Computed values

PBE predicts that VCoSi [F-43m, no. 216] has a mean atomic volume of 13 Å^3/atom. Measurements on VCoSi (Pnma) find a volume of 12.23 Å³/atom (293 K, diffraction).
HSE06@PBE gives a hexagonal gallium phosphide(10-10) slab (10.1 Å film) an ionization potential of 5.7 eV. Experiment gives GaP (F-43m) an ionisation energy of 5.83 eV (photothreshold).
r2SCAN predicts that neutral manganese on the cobalt site (Mn_Co) in MnCoNi6 [P4/mmm, no. 123] (32-atom cell, from the pure elements) (remark: doubtful: it includes the strain energy of another functional's geometry) has a defect formation energy of -1.1 eV.
PBE+D3(BJ) predicts that MoSeTe [R3m, no. 160] (remark: without LO-TO splitting) has an ω_max(Γ) of 316 cm⁻¹.
vdW-DF2 gives an In2GaAs2Sb(100) slab [Imm2, no. 44] (6.5 Å film) an ionization potential of 5.0 eV.
PBEsol predicts that Li2NbBiO6 [R-3, no. 148] has a wavenumber of the lowest-lying optical phonon at the Brillouin zone centre (negative if imaginary) of 123.9 cm⁻¹.
r2SCAN+rVV10 predicts that a neutral missing tellurium atom (V_Te) (next to 3 Sb) in SnBiSbTe4 [R3m, no. 160] (28-atom cell) has a theoretical ε(lowest unoccupied) − ε(highest occupied) of 0.156 eV.
MS2 predicts that WMoSTe3 [P3m1, no. 156] has a theoretical ε(lowest unoccupied) − ε(highest occupied) of 0.165 eV.
MACE-MPA-0+D3(BJ) (machine-learned potential) predicts that ScCu2AlO4 [C2/m, no. 12] has a G_VRH of 58.67 GPa, a Young's modulus E in the Hill approximation of 156.3 GPa, an isotropic Poisson ratio (VRH) of 0.332, a speed of sound (longitudinal, polycrystalline) of 6.980 km s⁻¹, a transverse sound velocity vt of the polycrystalline aggregate of 3.499 km s⁻¹ and a Debye characteristic temperature from elastic data of 519.3 K.
PBE gives a sheet of WSTe [P-3m1] (3 layers) (remark: doubtful: the gap is so narrow that the bands may be inverted) an average electron effective mass of 0.70 m_0.
LDA predicts that TiNiSi2 [Pmmn, no. 59] (remark: doubtful: it includes the strain energy of another functional's geometry) has a ΔHf of -0.6 eV atom⁻¹.
PBE gives the (110) surface of PtNiCu2 [Pmm2] (8.5 Å film) (remark: doubtful: it includes the strain energy of another functional's geometry) a specific surface energy of 1.7 J m⁻².
r2SCAN gives In2NP [P3m1, no. 156] an electronic density of states near the Fermi level (within about 0.4 eV) of 0.100 states/eV per atom.
LDA predicts that Mg2ZnHgSTe3 [Pmm2, no. 25] has a mean atomic volume of 29 Å^3/atom.
GW (G0W0@PBE) gives B2TaNbO8 [I-4m2] a theoretical VBM–CBM gap of 4.3 eV.
PBEsol predicts that SrMn2As2 [P-3m1, no. 164] (remark: not the ground state) has an electronic density of states near the Fermi level (within about 0.4 eV) of 0.788 states/eV per atom, a spin polarization P close to the Fermi level of -7.78 % and a maximum spin magnetic moment on a single atom of 2.388 μ_B. Experiment gives SrMn2As2 (trigonal CaAl2Si2-type, P-3m1) an ordered moment of 3.6 μB (for Mn, neutron diffraction).